{"formula": "GaAl2P2Sb", "sg": "I-4m2", "case": "under uniaxial strain of -3.6% in the [001] direction", "xc": "vdW-DF-cx", "volume [Å³ per atom]": 23.4}
{"formula": "MoSi2-type Zr2Pd", "sg": "I4/mmm", "xc": "PET-OMAD-S (machine-learned potential)", "bulk modulus [GPa]": 122}
{"formula": "monoclinic gallium sesquisulfide", "sg": "Cc", "case": "biaxial ε_∥ = -1.2%, (001) plane", "xc": "r²SCAN", "volume [Å³ per atom]": 21.5, "measured": "unstrained Ga2S3 (Cc): volume 21.34 Å³/atom (294 K, diffraction)"}
{"formula": "MnPd2PtO6", "sg": "Cmmm", "xc": "MACE-MPA-0 (machine-learned potential)", "remark": "doubtful: the cell is unstable against strain in DFT", "shear modulus (Hill average) [GPa]": 59.64, "Young's modulus (Hill average) [GPa]": 159.7, "Poisson's ratio (Hill average)": 0.339, "longitudinal speed of sound in a polycrystal [km/s]": 5.556, "transverse speed of sound in a polycrystal [km/s]": 2.743, "elastic Debye temperature [K]": 403.8}
{"formula": "AuAg2Sn", "sg": "P3m1", "xc": "PET-OMat-S (machine-learned potential)", "volume [Å³ per atom]": 20.1}
{"formula": "InPd", "sg": "P63/mmc", "case": "constrained to the InCu lattice", "xc": "WC", "density of states within about 0.2 eV of the Fermi level [states/eV per atom]": 0.356, "mean Fermi velocity [10⁵ m/s]": 8.977}
{"formula": "SrAl2P2", "sg": "R-3m", "xc": "PBEsol+D3(BJ)", "lowest optical phonon at the zone centre (negative if imaginary) [cm⁻¹]": 116.9}
{"formula": "alpha-beryllia", "case": "biaxial ε_∥ = -0.75%, (11-20) plane", "xc": "LDA", "energy relative to the unstrained cell [meV/atom]": 1.316, "mean in-plane stress, positive in tension [GPa]": -3.899}
{"formula": "Cu2HgGeS3Te", "sg": "Cm", "xc": "PET-OMat-S (machine-learned potential)", "volume [Å³ per atom]": 22.5}
{"formula": "Ti4NbS5Se5", "sg": "P3m1", "xc": "rVV10", "lowest optical phonon at the zone centre (negative if imaginary) [cm⁻¹]": 16.72}
{"formula": "MgYScPd2", "sg": "I-4m2", "xc": "PBEsol", "density of states within about 0.2 eV of the Fermi level [states/eV per atom]": 0.811}
{"formula": "VAu", "sg": "P4/nmm", "case": "at 16 GPa", "xc": "revTPSS", "density of states within about 0.2 eV of the Fermi level [states/eV per atom]": 0.917, "mean Fermi velocity [10⁵ m/s]": 2.713, "spin polarisation near the Fermi level [%]": 13.03, "largest spin moment on one atom [μB]": 0.493}
{"formula": "AlNi2Cu3", "sg": "P6/mmm", "xc": "r²SCAN+rVV10", "volume [Å³ per atom]": 12.4}
{"formula": "Cs4Si2AsP3", "sg": "Cm", "xc": "r²SCAN", "volume [Å³ per atom]": 34.1}
{"formula": "Na2Cu2SeTe", "sg": "P-6m2", "xc": "PET-MAD-S 1.6 (machine-learned potential)", "shear modulus (Hill average) [GPa]": 22.19, "Young's modulus (Hill average) [GPa]": 56.39, "elastic constant C11 [GPa]": 117.4, "elastic constant C12 [GPa]": 50.23, "elastic constant C13 [GPa]": 13.95, "elastic constant C33 [GPa]": 41.89}
{"formula": "CdHg4S4Se", "sg": "R3m", "xc": "PET-MAD-S 1.6 (machine-learned potential)", "volume [Å³ per atom]": 26.7}
{"formula": "NaSnAs", "sg": "P63mc", "xc": "PBEsol on HSE06 bands + spin-orbit coupling", "electron mobility at 300 K (mean over directions) [cm²/(V s)]": 249.1, "electron mobility at 300 K (along c) [cm²/(V s)]": 169.8, "hole mobility at 300 K (mean over directions) [cm²/(V s)]": 86.18, "hole mobility at 300 K (in the basal plane) [cm²/(V s)]": 19.04, "hole mobility at 300 K (along c) [cm²/(V s)]": 220.4}
{"formula": "RbTaOI4", "sg": "C2", "xc": "r²SCAN+D3(BJ)", "mean distance from I to its nearest neighbour [Å]": 2.778}
{"formula": "Sr2AlO3H", "sg": "I4mm", "case": "biaxial ε_∥ = +3%, (110) plane", "xc": "PBEsol", "static permittivity": 13.6}
{"formula": "zircon-type calcium chromate", "case": "at 10 GPa", "xc": "PET-OMAD-S (machine-learned potential)", "volume [Å³ per atom]": 12.2, "measured": "CaCrO4 (I41/amd) at ambient pressure: volume 13.89 Å³/atom (diffraction)"}
{"formula": "La2Pd3", "sg": "Immm", "xc": "BEEF-vdW", "volume [Å³ per atom]": 23.5}
{"formula": "SrGaAlS4", "sg": "P4/nbm", "xc": "CAM-B3LYP", "elastic constant C33 [GPa]": 120.2, "elastic constant C44 [GPa]": 20.90, "Poisson's ratio (Hill average)": 0.242, "longitudinal speed of sound in a polycrystal [km/s]": 4.699, "transverse speed of sound in a polycrystal [km/s]": 2.740, "elastic Debye temperature [K]": 311.9}
{"formula": "Au6InSn", "sg": "P-6m2", "xc": "GAM", "remark": "doubtful: it relaxed to a cell whose proportions differ from the given one's by over 8%", "density of states within about 0.2 eV of the Fermi level [states/eV per atom]": 0.317}
{"formula": "VTaP2", "sg": "Pmc21", "xc": "PBEsol", "lowest optical phonon at the zone centre (negative if imaginary) [cm⁻¹]": 125.6}
{"formula": "SrCaCuGa", "sg": "R3m", "xc": "PBEsol", "bulk modulus [GPa]": 24}
{"formula": "NaRb2TlBr6", "sg": "R-3", "xc": "PBEsol", "remark": "without LO-TO splitting", "top optical phonon [cm⁻¹]": 161}
{"formula": "InGa2Sb3", "sg": "I-4m2", "case": "at 1 GPa", "xc": "revTPSS", "remark": "doubtful: the gap is so narrow that the bands may be crossed or inverted", "calculated band gap [eV]": 0.03}
{"formula": "FrCs3Cl4", "sg": "Cmmm", "xc": "N12", "remark": "doubtful", "hole mass (harmonic mean over directions) [m_e]": 1.991}
{"formula": "TiNbCu2Si4", "sg": "P4mm", "xc": "PBEsol", "volume [Å³ per atom]": 13.6}
{"formula": "Ga3AlNAs3", "sg": "Pm", "xc": "r²SCAN", "shortest distance from As to its first shell of neighbours [Å]": 2.358, "longest distance from As to its first shell of neighbours [Å]": 2.560}
{"formula": "MgCuAl", "sg": "Imma", "case": "at 20 GPa", "xc": "r²SCAN", "lowest optical phonon at the zone centre (negative if imaginary) [cm⁻¹]": 129.8}
{"formula": "GdOF", "sg": "R-3m", "xc": "r²SCANh", "remark": "doubtful: the step to a band edge, which was taken from another method's bands, may not hold here", "calculated band gap [eV]": 6.01}